First-principles data

Al2GeO5 (space group Cmcm)
functional: LDA
calculated direct band gap: 4.027 eV

Cs2AuH5 (space group I4mm)
functional: MS2
calculated direct band gap: 1.655 eV

SrTiF6 (space group R-3)
functional: HSE
calculated direct band gap: 7.139 eV

CdZn2SeTeS (space group Cm)
functional: HSE
calculated direct band gap: 1.432 eV
hole effective mass (harmonic mean over directions): 0.359 m₀
Voigt–Reuss–Hill shear modulus: 22.98 GPa
isotropic Young's modulus in the Voigt–Reuss–Hill (VRH) scheme: 60.46 GPa
isotropic Poisson ratio (VRH): 0.316
polycrystalline longitudinal sound velocity: 4.058 km/s

RbAuC2 (space group P4/mmm)
functional: WC
calculated direct band gap: 2.111 eV

Zn2HgSe2Te (space group Cm), +0.75% shear deformation between [100] and [010]
functional: HSE
calculated direct band gap: 0.307 eV
total energy per atom referenced to zero strain: 0.199 meV/atom
shear stress τ: 0.260 GPa

Lu2O2Te (space group P-3m1), +1% biaxial (10-10) strain at constant perpendicular cell length
functional: r2SCAN+D4
calculated direct band gap: 0.688 eV

BaCu2GeSe4 (space group I222), biaxially strained by +1.5% in the (001) plane
functional: r²SCAN
calculated direct band gap: 0.498 eV
observed: unstrained BaCu2GeSe4 (P3121): band gap = 1.88 eV (powder)

A-lanthanum oxide, uniaxial ε_[1-100] = +2%, ε_⊥ = 0
functional: HSE
calculated direct band gap: 5.401 eV
observed: La2O3 (C-form, Ia-3): optical gap = 5.6 eV (film, onset of strong absorption, UV absorption edge)

RbNaCdSe2 (space group I-4m2)
functional: GGA-PBEsol
calculated direct band gap: 1.053 eV

Cd2Pb2SnS5 (space group R3m), constrained to the Mg2Pb2SnS5 lattice
functional: HSE
calculated direct band gap: 1.086 eV

SrC2N2Se2 (space group C2/c)
functional: HSE
calculated direct band gap: 4.487 eV

cristobalite-type aluminum phosphate (space group I-4), biaxially strained by -2% in the (001) plane
functional: HSE
calculated direct band gap: 7.641 eV
total energy per atom referenced to zero strain: 1.986 meV/atom
mean in-plane stress σ_∥ (positive = tensile): -0.738 GPa

ordered Mg0.75Cd0.25Se (space group P-4m2)
functional: PBE0-1/3
calculated direct band gap: 4.134 eV

BeCu2SnTe4 (space group I-4)
functional: HSE
calculated direct band gap: 1.108 eV
hole effective mass (harmonic mean over directions): 0.219 m₀

Ga3AlAs3Sb (space group R3m), +2.4% shear strain between [0001] and [1-100]
functional: HSE
calculated direct band gap: 0.669 eV
total energy per atom referenced to zero strain: 1.678 meV/atom
shear stress τ: 0.923 GPa